DFT results

r²SCAN predicts that MnSn6 intermetallic (Cmcm) (at 3 GPa) has an average volume per atom of 24.2 Å3/atom. r²SCAN gives C2Mo3N2Ti5 (C2) an enthalpy of formation of -0.82 eV atom⁻¹. rMS-RPBEl gives HfZrSe2Te2 (P-3m1) (on the lattice of HfTiSe2Te2) (remark: doubtful) an electronic density of states near the Fermi level (within about 0.2 eV) of 0.281 states/eV per atom. SevenNet-l3i5 (machine-learned potential) predicts that Zr2HgAl intermetallic (P4/mmm) has a single-crystal elastic constant C44 of 49.23 GPa, an isotropic Poisson ratio (VRH) of 0.367, a longitudinal wave speed cL in a polycrystal of 4.206 km s⁻¹, a polycrystalline transverse sound velocity of 1.927 km s⁻¹ and a Debye temperature from elastic constants of 236.4 K. GGA-PBEsol gives Al2As5B2Sb (R3m) an enthalpy of formation of 0.15 eV atom⁻¹. r2SCAN+rVV10 gives SnTaNbTe6 (tin tantalum niobium telluride) (Cm) a calculated electronic band gap of 0.00 eV. r2SCAN+rVV10 gives Br4NbOTl (C2) (+1.6% biaxial strain in the (010) plane) a calculated electronic band gap of 1.36 eV. r²SCAN predicts that In4NSb3 (Pmm2) has an average volume per atom of 29.1 Å3/atom. r²SCAN predicts that ordered NiS0.5Se0.5 (I-4m2) has an enthalpy of formation of -0.32 eV atom⁻¹. v2-sregTM gives Pb3Hg2S4Se (I-4m2) a hole effective mass mh* harmonically averaged over directions of 0.861 m0. HSE06+D3(BJ) gives AgCuBi2O2S2 (P-4m2) a strong-absorption onset (α = 10 μm⁻¹) of 2.660 eV, a spectral reflectance at 589 nm of 28.95 %, a refractive index n (λ = 589 nm) of 3.325, an extinction coefficient κ (λ = 589 nm) of 0.122, a refractive index n (λ = 193 nm) of 2.496 and an extinction coefficient κ (λ = 193 nm) of 1.952. GGA-PBEsol gives AuPd4 intermetallic (I4/mmm) a softest optical mode frequency at q = 0 (negative if unstable) of 72.44 cm^-1. LDA predicts that Mn2AuSnS4 (I-42m) has an electronic density of states near the Fermi level (within about 0.2 eV) of 0.552 states/eV per atom and a largest atomic spin magnetic moment of 3.502 μ_B. HSE06 gives UNi2P2 (uranium nickel phosphide) (P4/nmm) a calculated electronic band gap of 0.00 eV. Experimentally, unstrained Bi2O2Se3Sr2 (P21/c) has a volume of 24.33 Å³/atom (295 K, diffraction). MACE-MPA-0 (machine-learned potential) predicts that Bi2O2Se3Sr2 (C2/m) (+3% biaxial strain in the (001) plane) has an average volume per atom of 26.6 Å3/atom. EAM (force field) predicts that Ag2CuAl4 intermetallic (R3m) (-3% biaxial strain in the (0001) plane) (remark: doubtful: it relaxed to a cell whose proportions differ from the given one's by over 8%) has an E_strained − E_unstrained of 18.14 meV/atom and a mean in-plane normal stress in the tension-positive convention of -6.294 GPa. r²SCAN predicts that Sr2Co2In intermetallic (Immm) (spins ferromagnetic) has an enthalpy of formation of 0.09 eV atom⁻¹. mBEEF gives AsLaS (Pnma) an enthalpy of formation of -1.83 eV atom⁻¹. HSE06 predicts that antifluorite GeMg2 (+2% uniaxial strain along [001]) has an average volume per atom of 21.8 Å3/atom. r²SCAN gives PbBe2ZnSe4 (Pm) an enthalpy of formation of -0.62 eV atom⁻¹. r2SCAN+rVV10 gives BrNiO3Sr2 (P4/nmm) a magnetization M of 0.14 μB/atom. HSE06 gives Cr3PtAu4 intermetallic (P2/m) (+2.4% uniaxial strain along [100], other dimensions held) a calculated electronic band gap of 0.00 eV. GGA-PBEsol predicts that Sn2Pb5Si (tin lead silicide) (Pmm2) has an electronic density of states near the Fermi level (within about 0.2 eV) of 0.228 states/eV per atom. GGA-PBEsol gives Ni2AgCu2Al5 intermetallic (C2/m) (+2.4% biaxial strain in the (010) plane, other dimensions held) an electronic density of states near the Fermi level (within about 0.2 eV) of 0.300 states/eV per atom and a mean in-plane normal stress in the tension-positive convention of 6.278 GPa. vdW-DF3-opt2 gives TlIn4I5 (thallium indium iodide) (R-3m) (remark: doubtful: it includes the strain energy of another functional's geometry) an enthalpy of formation of -0.73 eV atom⁻¹. MACE-MPA-0+D3(BJ) (machine-learned potential) predicts that BrSbSe (P63mc) has a G_VRH of 9.83 GPa, an E_VRH of 25.36 GPa, a single-crystal elastic constant C11 of 44.97 GPa, a single-crystal elastic constant C12 of 25.05 GPa, a single-crystal elastic constant C13 of 8.96 GPa and a single-crystal elastic constant C33 of 23.04 GPa. LAK predicts that AuCuTe (gold copper telluride) (Cmcm) (remark: doubtful: it includes the strain energy of another functional's geometry) has an enthalpy of formation of -0.07 eV atom⁻¹. LDA gives CsTcCl6 (R-3m) (remark: without LO-TO splitting) a highest Γ-point phonon frequency of 381 cm^-1. AM05 gives BGaIn2N4 (I-42m) (remark: doubtful: it includes the strain energy of another functional's geometry) an enthalpy of formation of -0.15 eV atom⁻¹. PET-OMat-S (machine-learned potential) predicts that Cu2S2Se2TiZn (Ama2) has a bulk elastic modulus of 63 GPa. r²SCAN gives Zr2WRu3Si3 (zirconium tungsten ruthenium silicide) (Amm2) (-1.5% biaxial strain in the (001) plane) a maximum first-shell bond length around silicon of 2.766 Å and a lattice strain Δd/d0 of the (001) planes of 1.343 %. r2SCAN0 predicts that LaAlSe2 (lanthanum aluminum selenide) (Cm) (at 6 GPa) has an optical transition energy (median) of 5.115 eV.